Calculated properties

HgZnTe2 (space group R3m), (11-20) face, 4.4-Å-thick slab by PBEsol → average nearest-neighbor distance ⟨dNN⟩ 2.610 Å, height difference between the highest and lowest nuclei in the film 2.930 Å, closest atom–atom distance 2.554 Å
chalcopyrite copper gallium selenide, (1 1 0) face, 9.9-Å-thick slab by HSE06 → theoretical minimum vertical band gap 2.065 eV; vs experiment: bulk CuGaSe2 (chalcopyrite, I-42d): band gap 1.68 eV (300 K)
ZrTiSi2N4O2 (space group P1) by HSE03 (remark: doubtful: it includes the strain energy of another functional's geometry) → mixing energy relative to TiSiN2O and ZrSiN2O in the Cc structure 15.73 meV per atom
In2Ga4As3P3 (space group Cm) by r²SCAN → theoretical electronic band gap 0.9 eV
pseudobrookite-type magnesium dititanate, (0 0 1) face, 5.1-Å-thick slab by LDA → theoretical electronic band gap 2.6 eV; vs experiment: bulk MgTi2O5 (Cmcm): band gap 3.6 eV (298 K)
platinum (Pt), (1 1 0) face, 7.0-Å-thick slab by PBE → WF 5.1 eV; vs experiment: work function 5.4 eV ((110) face)
GeTiO4 (space group Cmmm), Nb substituting for Ti, 1 in 4 by PBE → substitution energy E_sub 1.3 eV
Cd5S4Te (space group R3m) by MACE-MPA-0 (machine-learned potential) → mean atomic volume 28 Å3/atom
Mo4S7Se (space group P3m1) by PBE+D3(BJ) → bulk elastic modulus 61 GPa
SnWO5 (space group Pmc21) by SCAN (remark: doubtful) → hole effective mass mh* harmonically averaged over directions 2.909 m_0
silicon dioxide (SiO2) (space group P21), (1 0 0) face, 13.1-Å-thick slab by HSE06@PBE → IP 7.8 eV; vs experiment: SiO2 (amorphous): ionisation energy 9.4 eV
ilmenite-type ZnSiO3 (space group R-3) by PBE → mean atomic volume 9 Å3/atom; vs experiment: ZnSiO3 (C2/c): volume 11.05 Å³/atom (diffraction)
Ge3Sn2SiN8 (space group Pm) by MACE-MPA-0 (machine-learned potential) (remark: doubtful: the cell and its end members may not have kept one structure) → mixing energy relative to Ge3Si3N8 and Ge3Sn3N8 in the P-6 structure 40.87 meV per atom
Al2SbBi (space group P-4m2) by PBE+D3(BJ) → theoretical largest eigenvalue gap in the neighborhood of the Fermi level 0.792 eV, theoretical gap between the highest occupied and lowest unoccupied levels 0.792 eV
CdHgS2 (space group P3m1), neutral mercury vacancy (site 2 of 3), 36-atom simulation cell by WC (remark: doubtful: the moment doesn't fit the electron count, so bands are partly filled on this k-mesh) → M_tot per cell 0.909 Bohr magnetons, largest atomic spin magnetic moment 0.162 Bohr magnetons
anatase hafnium dioxide by MACE-MPA-0 (machine-learned potential) → mean atomic volume 14 Å3/atom; vs experiment: HfO2 (P21/c): volume 11.53 Å³/atom (diffraction)
AlB2-type zirconium boride, (11-20) face, 4.7-Å-thick slab by PBEsol → DOS within ~0.2 eV of EF 0.374 states/eV per atom
GaAlN2 (space group P3m1), (11-20) face, 4.8-Å-thick slab by PBE → average nearest-neighbor distance ⟨dNN⟩ 1.853 Å, height difference between the highest and lowest nuclei in the film 3.271 Å, closest atom–atom distance 1.808 Å
PbCdPF (space group P4/nmm), neutral Pb vacancy, 32-atom cell by r²SCAN+rVV10 → mean radial shift ⟨Δr⟩ of the defect's first neighbours (negative if inward) 0.178 Å, greatest distance moved by any host atom 0.190 Å
ScInN2 (space group C2/m), (1 0 0) face, 20.6-Å-thick slab by MACE-MPA-0 (machine-learned potential) → surface formation energy 0.8 J/m2
NaLiAl2O4 (space group C2/m), (0 1 0) face, 7.1-Å-thick slab by SevenNet-0 (machine-learned potential) → surface formation energy 1.6 J/m2
LiAuO (space group I4/mmm), (100) surface, 4.6 Å film by HSE06+D3(BJ)-ATM → theoretical electronic band gap 0.0 eV
Si3Ge3N8 (space group Pm) by PBEsol → mean atomic volume 11 Å3/atom
Be2IBr3 (space group Cm) by PBE+D3(BJ) → effective mass of electrons 0.57 m_0